With PET-OMAD-S (machine-learned potential), we obtain for monoclinic MoWPt4Si6 [Pm] (-2% biaxial strain in the (001) plane) an E(ε) − E(0) of 14.11 meV/atom and a mean biaxial stress (tension positive) of -7.859 GPa. With DFT-PBEsol, we obtain for tetragonal germanium disulfide [I-42d] (+1% biaxial strain in the (100) plane) (remark: doubtful) a hole effective mass m_h* harmonically averaged over directions of 0.578 m_e. With OFR2, we obtain for CaSe [P63/mmc] a cell volume per atom of 25.7 Å3/atom. Calculations on hexagonal YbAu2 [P6/mmm] with OFR2 yield a cell volume per atom of 20.7 Å3/atom. In experiments on YbAu2 (I4/mmm), the volume is 19.54 Å³/atom (diffraction). Calculations on orthorhombic CaPb2Hf3O9 [Cmmm] with hybrid DFT (HSE06) yield a ΔH_f of -2.89 eV atom⁻¹. Calculations on tetragonal TaMn4Al3 [P4/mmm] with DFT-PBEsol (remark: without LO-TO splitting) yield an ω_max(Γ) of 337 1/cm. With hybrid DFT (HSE06), we obtain for cubic Ca8Co [Fm-3m] (+1.5% uniaxial strain along [110]) a computed E_gap of 0.00 eV. With DFT (r2SCAN), we obtain for ZrVN2 [P3m1] (+1% biaxial strain in the (0001) plane) a cell volume per atom of 10.5 Å3/atom. Calculations on cubic TiTaMoIr [F-43m] with PBEsol+DMFT yield a largest local d moment surviving at long times in the paramagnet of 0.064 Bohr magnetons, a largest instantaneous d-electron local moment of 1.667 Bohr magnetons and a quasiparticle mass enhancement of 1.058. With DFT-PBEsol, we obtain for FeCoNi6B4 [Amm2] a net magnetization of 0.20 μB/atom. Calculations on tetragonal ZrCrPt6 [P4/mmm] with DFT-PBEsol yield a ρ of 17.91 g/cm3, a mean nearest-neighbor separation of 2.759 Å, an a-axis lattice constant of 3.936 Å, a c-axis lattice parameter of 7.863 Å and an average of the 12 shortest interatomic distances from the Zr site of 2.803 Å. With DFT (r2SCAN), we obtain for cubic WGaBr6 [F-43m] (on the lattice of WGaCl6) an average DOS within approximately ±0.2 eV of the Fermi level of 0.683 states/eV per atom. With DFT-PBEsol, we obtain for trigonal SrIrAlO6 [P-31c] a cell volume per atom of 13.1 Å3/atom. Calculations on hexagonal KBaMo6Se6 [P-6] with hybrid DFT (HSE06) yield an average DOS within approximately ±0.4 eV of the Fermi level of 0.198 states/eV per atom. With DFT-PBEsol, we obtain for cubic Ta5Ti3 [Im-3m] (on the lattice of Ta5W3) a computed E_gap of 0.00 eV. Calculations on rhombohedral Mg2NiGaO6 [R3] (on the lattice of Mg2PtGaO6) with DFT (r2SCAN) yield a mean nearest-neighbor separation of 1.942 Å and an average of the 6 shortest interatomic distances from the Ni site of 1.921 Å. With DFT (r2SCAN), we obtain for tetragonal TaPd7 [I4/mmm] (+3% biaxial strain in the (110) plane, other dimensions held) a mean nearest-neighbor separation of 2.774 Å, a minimum distance from Pd to its nearest neighbors of 2.766 Å and a longest Pd–X distance (X = first-shell neighbor) of 2.928 Å. Calculations on cubic BaCaScTiO6 [F-43m] (on the lattice of BaSrScTiO6) with DFT-PBEsol yield a computed E_gap of 0.00 eV. Calculations on trigonal Mg4Nb2O9 [P321] (P321 order with 50% unlike pairs) with MACE-MPA-0 (machine-learned potential) (remark: without LO-TO splitting) yield an ω_max(Γ) of 783 1/cm. Calculations on FeCoPt6 [I4/mmm] with PBEsol+DMFT yield a largest local d moment surviving at long times in the paramagnet of 2.898 Bohr magnetons and a largest instantaneous d-electron local moment of 3.059 Bohr magnetons. With DFT (LDA), we obtain for Ga2GeO5 [Cmcm] (remark: doubtful: it includes the strain energy of another functional's geometry) a ΔH_f of -2.06 eV atom⁻¹. With MACE-MPA-0 (machine-learned potential), we obtain for trigonal CdBi2O6 [P-31m] a ΔH_f of -1.01 eV atom⁻¹. With DFT (r2SCAN), we obtain for orthorhombic SnGe2C2 [Imm2] a ΔH_f of 1.10 eV atom⁻¹. Calculations on Ag2MnGeSe4 [I-42m] with DFT (r2SCAN) yield a cell volume per atom of 25.5 Å3/atom. Calculations on hexagonal Zn4Pd2GaAl [P-6m2] with PET-OMat-S (machine-learned potential) yield a G_VRH of 39.82 GPa, an isotropic Young's modulus in the Voigt–Reuss–Hill (VRH) scheme of 105.8 GPa, a second-order elastic constant C11 of 180.0 GPa, a second-order elastic constant C12 of 90.24 GPa, a second-order elastic constant C13 of 53.17 GPa and a second-order elastic constant C33 of 173.5 GPa. Calculations on monoclinic AgCuIn4 [C2/m] with optB86b-vdW yield an average DOS within approximately ±0.2 eV of the Fermi level of 0.369 states/eV per atom. Calculations on monoclinic Mo3Se3S2Te [Cm] with TASK yield a hole effective mass m_h* harmonically averaged over directions of 0.856 m_e. Calculations on rhombohedral NaBrF6 [R-3m] with DFT-PBEsol yield a ρ of 3.270 g/cm3, a mean nearest-neighbor separation of 1.991 Å, an a-axis lattice constant of 7.447 Å, a c-axis lattice parameter of 6.879 Å and an average of the 12 shortest interatomic distances from the Na site of 2.773 Å. Calculations on rhombohedral cesium hexafluoroiodate(V) [R-3m] with MN12-L yield a median optical excitation energy of 8.887 eV. With DFT (r2SCAN), we obtain for trigonal CaNa2Se2 [P-3m1] (on the lattice of CaAg2Se2) a conduction-band effective mass of 0.25 m_e. With LAK, we obtain for BiNbO4 [I41/amd] a conduction-band effective mass of 0.53 m_e. Calculations on hexagonal MgVN2 [P6_3/mmc] (on the lattice of MgMoN2) with r2SCAN+SOC yield an average DOS within approximately ±0.2 eV of the Fermi level of 0.167 states/eV per atom, a largest atomic spin magnetic moment of 0.978 Bohr magnetons and a magnitude of the largest atomic orbital magnetic moment of 0.006 Bohr magnetons.